Calculated properties

Bi<sub>6</sub>La<sub>3</sub>SbAs<sub>2</sub> in No. 12 / PET-OMat-S (machine-learned potential) (remark: doubtful: it relaxed to a cell whose proportions differ from the given one's by over 8%; without LO-TO splitting) / highest phonon wavenumber at q = 0 (without LO–TO splitting): 140 cm^-1
RhGe2 in Fm-3m, on the lattice of RhSn2 / PET-OMAD-S (machine-learned potential) (remark: without LO-TO splitting) / highest phonon wavenumber at q = 0 (without LO–TO splitting): 102 cm^-1
Co<sub>2</sub>ZrCa in No. 123, in the CaZrIr<sub>2</sub> lattice / DFT-HSE06 (remark: doubtful; without LO-TO splitting) / highest phonon wavenumber at q = 0 (without LO–TO splitting): 210 cm^-1
CdI2-type SiS<sub>2</sub> / r2SCAN+D3(BJ) (remark: without LO-TO splitting) / highest phonon wavenumber at q = 0 (without LO–TO splitting): 579 cm^-1 [measured: SiS2 (bulk chain structure of edge-sharing tetrahedra, Ibam): highest zone-centre phonon = 630 cm⁻¹ (Raman)]
CoPt3 in Pm-3m / DFT (LDA) (remark: without LO-TO splitting) / highest phonon wavenumber at q = 0 (without LO–TO splitting): 211 cm^-1
YLiSSe in No. 160 / DFT (LDA) (remark: without LO-TO splitting) / highest phonon wavenumber at q = 0 (without LO–TO splitting): 296 cm^-1
Zn<sub>5</sub>S<sub>4</sub>Te in No. 156 / DFT-HSE06 (remark: without LO-TO splitting) / highest phonon wavenumber at q = 0 (without LO–TO splitting): 338 cm^-1
BiSBr in P21/m, -0.8% biaxial strain in the (100) plane / r2SCAN+D3(BJ) (remark: without LO-TO splitting) / highest phonon wavenumber at q = 0 (without LO–TO splitting): 267 cm^-1 [measured: BiSBr (Pnma): highest zone-centre phonon = 287 cm⁻¹ (at room temperature, by Raman spectroscopy, on crystals)]
Cu<sub>3</sub>AsS<sub>4</sub> in No. 215, pressure: 0.5 GPa / DFT-HSE06 (remark: without LO-TO splitting) / highest phonon wavenumber at q = 0 (without LO–TO splitting): 355 cm^-1
calcite CaCO3 in R-3c, at 16 GPa / DFT-PBEsol (remark: without LO-TO splitting) / highest phonon wavenumber at q = 0 (without LO–TO splitting): 1515 cm^-1 [measured: CaCO3 (calcite, R-3c): highest zone-centre phonon = 1440 cm⁻¹ (powder, film, micro-Raman)]
Cd<sub>3</sub>Mg<sub>2</sub>S<sub>3</sub>Te<sub>2</sub> in No. 160, +1.6% strain along [11-20], no Poisson relaxation / PET-OMat-S+D3(BJ) (machine-learned potential) (remark: without LO-TO splitting) / highest phonon wavenumber at q = 0 (without LO–TO splitting): 364 cm^-1
KIrS2 in R3m, -1.5% uniaxial strain along [0001] / PET-OMAD-S+D3(BJ) (machine-learned potential) (remark: without LO-TO splitting) / highest phonon wavenumber at q = 0 (without LO–TO splitting): 354 cm^-1